{"formula": "TiNb4MoGa2", "sg": "P-4m2", "xc": "r2SCAN meta-GGA", "remark": "the magnetic order is undecided", "largest atom-resolved magnetic moment [μB]": 0.18, "magnetization [T]": 0.00, "unsigned degree of spin polarisation at E_F [%]": 0.00, "energy advantage of parallel spin alignment over the best alternative arrangement [meV per magnetic atom]": -2}
{"formula": "DyInI3Cl", "sg": "P21/c", "xc": "r2SCAN+rVV10", "average volume per atom [A^3/atom]": 38.7}
{"formula": "CsSn2I5", "sg": "C2/m", "xc": "r2SCAN+rVV10", "average volume per atom [A^3/atom]": 44.5}
{"formula": "WN2", "sg": "P-6m2", "case": "temperature: 300", "xc": "r2SCAN meta-GGA", "c-axis κ_lat at 300 K from first-principles Boltzmann transport (r²SCAN) [W/m-K]": 308.78}
{"formula": "MoB2S4", "sg": "R3m", "case": "temperature: 300", "xc": "Boltzmann equation in the hybrid HSE06+D3", "average lattice thermal conductivity at 300 K from the Boltzmann transport equation (HSE06) [W/m-K]": 107.99, "average phonon broadening relative to mode frequency at 300 K from the BTE with the HSE06 hybrid functional [%]": 0.20, "relative coherence contribution to the lattice thermal conductivity at 300 K (BTE, HSE06) [%]": 0.00}
{"formula": "Tb2CoGeO6(010)", "sg": "P21/c", "xc": "r2SCAN+rVV10", "surface energy [J/m2]": 1.66}
{"formula": "InGa2P3", "sg": "I-4m2", "xc": "DD-r2SCANH with spin-orbit coupling", "energy by which the lowest direct gap exceeds the band gap with the DD-r2SCANH functional [eV]": 0.00}
{"formula": "LaMnB4(110)", "sg": "Cmmm", "xc": "r2SCAN meta-GGA", "vacuum work function [eV]": 3.23}
{"formula": "BaSiN2", "sg": "Cmce", "experimental value": "volume = 15.09 Å³/atom (150 K, diffraction)", "xc": "r2SCAN meta-GGA", "average volume per atom [A^3/atom]": 15.2}
{"formula": "Ac2HPO2", "sg": "Cmcm", "xc": "r2SCAN+D4", "calculated E_g [eV]": 1.63}
{"formula": "LaMn2NTe2", "sg": "Imm2", "xc": "r2SCAN meta-GGA", "net spin moment [μ_B/atom]": 0.00}
{"formula": "Be4NbVN6", "sg": "P1", "xc": "r2SCAN meta-GGA", "enthalpy of formation [eV per atom]": -1.09}